Calculated properties

At the DD-RSH-CAM with spin-orbit coupling level, Rb4K4I7Br (space group P-43m) shows a computed band gap of 5.79 eV.
At the r²SCAN+rVV10 level, RaBeSe2 (space group C2/m) shows a computed band gap of 2.64 eV.
According to DD-r²SCANH with spin-orbit coupling, HfOS (space group P213, No. 198) has a computed band gap of 4.19 eV.
At the hybrid DFT (HSE06) level, Ge5O8F4 (space group P2/m) shows a computed band gap of 4.25 eV.
At the DD-RSH-CAM with spin-orbit coupling level, Pb2ZnTeO6 (space group Fm-3m) shows a computed band gap of 3.61 eV.
According to DFT (r2SCAN), ordered LiBa0.5Ca0.5H3 (space group I-42m, No. 121) has a computed band gap of 2.60 eV.
At the HSE06+D3 level, TaS2I2 (space group C2/m, No. 12) shows a computed band gap of 2.16 eV.
At the hybrid DFT (HSE06) level, CrMoO6 (space group C2, No. 5) shows a computed band gap of 3.32 eV.
At the GW (G0W0 from r²SCAN) level, BaHf(BO3)2 (space group R-3, No. 148) shows a computed band gap of 7.74 eV.
At the hybrid DFT (HSE06) level, BeAl2O4 (space group P-3m1, No. 164) shows a computed band gap of 8.36 eV. Measurements on BeAl2O4 (chrysoberyl, Pnma) find a band gap of 9.0 eV (single crystal).
At the DD-r²SCANH with spin-orbit coupling level, 3R-CuGaO2 shows a computed band gap of 2.90 eV. Experimentally, it has a band gap of 2.55 eV (powder, optical absorption).
According to GW (G0W0 from r²SCAN), Li3TaTe4 (space group P-43m) (start: r²SCAN) has a computed band gap of 3.23 eV.
At the DD-r²SCANH level, alpha-BeSO4 shows a computed band gap of 12.05 eV.
At the DD-r²SCANH level, K4Ti2(PO4)F9 (space group P21/c, No. 14) shows a computed band gap of 7.83 eV.
At the an optimally tuned hybrid with spin-orbit coupling level, Ba3Sc2O5I2 (space group I4/mmm, No. 139) shows a computed band gap of 5.99 eV.
According to r²SCAN+rVV10, CuKrI (space group P4/nmm, No. 129) has a computed band gap of 2.60 eV.
According to DD-RSH-CAM with spin-orbit coupling, zinc-blende ZnS has a computed band gap of 4.06 eV. Experiment gives it a band gap of 3.7 eV (295 K, optical transmission).
According to hybrid DFT (HSE06), Na2O2 (space group P63/mmc, No. 194) has a computed band gap of 3.89 eV.
At the r²SCAN+rVV10 level, LiCe2Os (space group Fm-3m) shows a computed band gap of 0.00 eV.
At the DFT (r2SCAN) level, LuTaO4 (space group I41/a, No. 88) shows a computed band gap of 4.87 eV.
At the r²SCAN+rVV10 level, Na2PbCl6 (space group R-3, No. 148) shows a computed band gap of 2.10 eV.
At the r²SCAN+rVV10 level, Zn3(AsO4)2·8H2O (space group C2/m) shows a computed band gap of 3.97 eV.
According to hybrid DFT (HSE06), NbO2F (space group Amm2) has a computed band gap of 3.25 eV. Experimentally, NbO2F (alloy, Pm-3m) has a band gap of 3.1 eV (diffuse reflectance).
According to hybrid DFT (HSE06), Cs2PdCl2F2 (space group Cmmm, No. 65) has a computed band gap of 3.47 eV.
At the hybrid DFT (HSE06) level, K2SrBr3Cl (space group Pnnm, No. 58) shows a computed band gap of 5.56 eV.
According to DFT (r2SCAN), Eu2ThO4Se (space group P4/mmm, No. 123) has a computed band gap of 0.00 eV.
According to hybrid DFT (HSE06), Cs2PdP2 (space group Cmcm, No. 63) has a computed band gap of 1.50 eV.
At the hybrid DFT (HSE06) level, Lu6WO12 (space group R-3, No. 148) shows a computed band gap of 4.34 eV.
At the DD-r²SCANH level, Si2O(PO4)2 (space group R-3m, No. 166) shows a computed band gap of 9.52 eV.
According to DD-r²SCANH, LiClO2 (space group P42/ncm) has a computed band gap of 6.71 eV.
According to hybrid DFT (HSE06), Ge2OS (space group P21, No. 4) has a computed band gap of 2.37 eV.
According to DFT (r2SCAN), Na4(O2)(OH)2 (space group Cm, No. 8) has a computed band gap of 2.66 eV.